{"formula": "hexagonal SnRhSm", "sg": "P-62m", "xc": "r2SCAN meta-GGA", "bulk modulus [GPa]": 112}
{"formula": "trigonal GaSiTe₃", "sg": "P-31m", "xc": "r²SCAN+rVV10", "energy of formation [eV/atom]": -0.2}
{"formula": "monoclinic CdCuRaF₇", "sg": "P2₁/c", "xc": "r²SCAN+U", "bulk modulus [GPa]": 60}
{"formula": "Cu2SiTe3", "sg": "Cc", "xc": "r2SCAN meta-GGA", "energy of formation [eV/atom]": -0.1}
{"formula": "CdBeSe2", "sg": "Pna21", "xc": "r²SCAN+rVV10", "theoretical band gap [eV]": 2.4}
{"formula": "trigonal Tl₂Se (01-12) surface", "sg": "P-3m1", "xc": "r²SCAN+rVV10", "remark": "perhaps lowered by a distortion", "surface energy [J/m2]": 0.3}
{"formula": "cubic Na₃TeF", "sg": "Pm-3m", "case": "temperature: 900, bands: hse06, carriers: holes, doping: 19", "xc": "perturbation theory (r²SCAN)", "electronic permittivity, as AMSET was given it": 3.7}
{"formula": "cubic CuNH₃Cl (211) surface", "sg": "I2₁3", "xc": "r²SCAN+rVV10", "surface energy [J/m2]": 0.2}
{"formula": "chalcopyrite AlAgTe₂", "xc": "r²SCAN, of the electrons alone, at long wavelengths", "birefringence": 0.031, "refractive index": 2.752}
{"formula": "GdNiSi3", "sg": "Cmmm", "xc": "r²SCAN+rVV10, with independent particles", "film's extinction coefficient k at 193 nm": 2.54, "film's refractive index n at 193 nm": 1.68}
{"formula": "CaV3O8", "sg": "C2/m", "case": "start: r²SCAN", "xc": "G0W0@r²SCAN", "band gap by G0W0 from r2SCAN [eV]": 1.53, "least direct gap within one spin by G0W0 from r2SCAN [eV]": 1.63, "splitting of the conduction edge between the spins by G0W0 from r2SCAN [eV]": 0.46, "splitting of the valence edge between the spins by G0W0 from r2SCAN [eV]": 1.87}
{"formula": "orthorhombic CuZr₂Si₄ (061) surface", "sg": "Cmcm", "xc": "r2SCAN meta-GGA", "work function [eV]": 4.6}
{"formula": "orthorhombic Ti₆Ge₃As₂", "sg": "Ibam", "xc": "r2SCAN meta-GGA", "phonon-limited resistivity at 300 K along the best direction in r2SCAN, with any correction for spin-orbit coupling [μΩ cm]": 103.49, "product of density and phonon-limited resistivity at 300 K [μΩ cm g/cm³]": 1000.9}
{"formula": "double perovskite CaBa₂TeO₆", "xc": "r2SCAN meta-GGA", "lattice thermal conductivity in its best direction at 300 K by the Boltzmann equation in r2SCAN [W/(m K)]": 3.29, "rise in the lattice thermal conductivity in r2SCAN at 300 K with one isotope of each element [%]": 0.87}
{"formula": "hexagonal ZnKAs", "sg": "P-6m2", "xc": "r2SCAN meta-GGA", "volume [Å³/atom]": 26, "measured": "ZnKAs (P63/mmc): volume 26.43 Å³/atom (diffraction)"}
{"formula": "cubic Zn₃CdS₄", "sg": "P-43m", "xc": "ensemble Monte Carlo (on r²SCAN's valleys corrected by HSE06)", "mean velocity of electrons over their first 50 nm at 100 kV/cm [10⁷ cm/s]": 2.14, "drift velocity of electrons at 100 kV/cm [10⁷ cm/s]": 1.62}
{"formula": "trigonal HgCs₆O₂ (10-10) surface", "sg": "P-31m", "xc": "r²SCAN+rVV10", "surface energy [J/m2]": 0.2}
{"formula": "orthorhombic Zn₄Ca₃Ge₄", "sg": "Immm", "xc": "r²SCAN, for the best-conducting or the mean polarisation", "remark": "above a zero of ε1 at 0.67 eV that is too damped to count", "energy of the lowest plasmon for the best-conducting or the mean polarisation [eV]": 14.56}
{"formula": "Zn5SeS4", "sg": "I-4", "case": "temperature: 300, mass of: Se, mass: 32.1", "xc": "Boltzmann equation in r²SCAN, with Se's mass set to 32.1", "mean lattice thermal conductivity at 300 K by the Boltzmann equation in r2SCAN, with one element's mass changed [W/(m K)]": 33.01, "lattice thermal conductivity in its best direction at 300 K by the Boltzmann equation in r2SCAN, with one element's mass changed [W/(m K)]": 33.77, "lattice thermal conductivity in its worst direction at 300 K by the Boltzmann equation in r2SCAN, with one element's mass changed [W/(m K)]": 31.50, "ratio of the best direction's lattice thermal conductivity to the worst's at 300 K by the Boltzmann equation in r2SCAN, with one element's mass changed": 1.07, "mean lattice thermal conductivity with one isotope of each element at 300 K by the Boltzmann equation in r2SCAN, with one element's mass changed [W/(m K)]": 36.08, "mean width of the phonons, as a share of their frequency, at 300 K by the Boltzmann equation in r2SCAN, with one element's mass changed [%]": 1.76}
{"formula": "HgPb2Sb2", "sg": "R-3m", "xc": "r²SCAN+rVV10", "bulk modulus [GPa]": 49}
{"formula": "monoclinic MoSr₃N₄", "sg": "C2/c", "xc": "r2SCAN meta-GGA", "lattice thermal conductivity in its best direction at 300 K by the Boltzmann equation in r2SCAN [W/(m K)]": 2.08}
{"formula": "sulvanite-type NbCu₃Se₄", "xc": "Boltzmann equation in r²SCAN+rVV10", "share of the lattice thermal conductivity that is tunnelling between modes at 300 K by the Boltzmann equation in r2SCAN [%]": 1.33, "ratio of the best direction's lattice thermal conductivity to the worst's at 300 K by the Boltzmann equation in r2SCAN": 1.00, "lattice thermal conductivity in r2SCAN with dispersion forces at 300 K in the worst direction [W/(m K)]": 6.07, "mean width of the phonons, as a share of their frequency, at 300 K by the Boltzmann equation in r2SCAN [%]": 1.47, "mean lattice thermal conductivity at 300 K by the Boltzmann equation in r2SCAN [W/(m K)]": 6.07}
{"formula": "cubic SnRh₄Sb₁₂", "sg": "Im-3", "xc": "r²SCAN, from the Fermi surface", "mean plasma frequency [eV]": 2.86}
{"formula": "Nb3AlC2", "sg": "P63/mmc", "xc": "r²SCAN, for the best-conducting or the mean polarisation", "remark": "above a zero of ε1 at 0.36 eV that is too damped to count", "energy of the lowest plasmon for the best-conducting or the mean polarisation [eV]": 21.89}